Computed values

| compound | space group | case | observed | theory | remark | volume [Å³/atom] |
|---|---|---|---|---|---|---|
| BaRuSb | P4/nmm | - | - | r²SCAN+D3(BJ) | - | 27 |
| Zn2Sr | #65 | - | Zn2Sr (Imma): volume 24.28 Å³/atom (diffraction) | DFT (PBEsol) | doubtful: the cell's symmetry or starting geometry may have kept it from a lower structure | 24 |
| Mg3SSe2 | #71 | - | - | r2SCAN meta-GGA | - | 20 |
| MoTiSSe3 | #156 | (0001) biaxial strain, ε = +1.6% | - | r²SCAN+D3(BJ) | - | 21 |
| PdZr2P3 | #115 | - | - | DFT (PBEsol) | - | 17 |
| HfWNbC3 | #156 | - | - | rev-vdW-DF2 | - | 14 |
| W2SeS2Te | Cm | - | - | rVV10 | - | 21 |
| Mo3W3Pt2 | C2 | - | - | r2SCAN meta-GGA | - | 16 |
| Lu4Ba3O9 | #146 | (10-10) biaxial strain, ε = -2.4% | unstrained Lu4Ba3O9 (R3): volume 16.24 Å³/atom (diffraction) | MACE-MPA-0 (machine-learned potential) | - | 16 |
| Zn3Pd2NiSc6 | #65 | - | - | MACE-MPA-0 (machine-learned potential) | - | 18 |
| hcp ruthenium | - | under uniaxial strain of -1.5% in the [11-20] direction | unstrained Ru (P63/mmc): volume 13.57 Å³/atom (diffraction) | GFN1-xTB (tight binding) | - | 14 |
| NiCo3Fe8 | #12 | - | - | HSE06 hybrid DFT | - | 12 |
| rock salt zinc selenide | - | - | ZnSe (F-43m): volume 22.55 Å³/atom (diffraction) | DFT-LDA | - | 18 |
| scandium oxysulfide (Sc2O2S) | #164 | (0001) biaxial strain, ε = +3% | unstrained Sc2O2S (P63/mmc): volume 13.43 Å³/atom (diffraction) | MACE-MPA-0+D3(BJ) (machine-learned potential) | - | 14 |
| ordered In0.5Al0.5P0.5As0.5 | #156 | under uniaxial strain of -3% in the [1-100] direction | - | GFN1-xTB (tight binding) | - | 23 |
| RhSc3Y3Si2 | #189 | - | - | r2SCAN meta-GGA | - | 23 |